First-principles data

We ran rev-vdW-DF2 on Sn2Si4C3Ge3 (space group P3m1, no. 156) and found that its volume is 17 A^3/atom. We ran PBEsol on fluorite-type nickel disilicide and found that its volume is 13 A^3/atom. In the lab, it shows a volume of 13.17 Å³/atom (diffraction).